crystal & functional & volume [Å³/atom] & experiment \\
\hline
Al & r²SCAN & 16 & volume 16.41 Å³/atom (diffraction) \\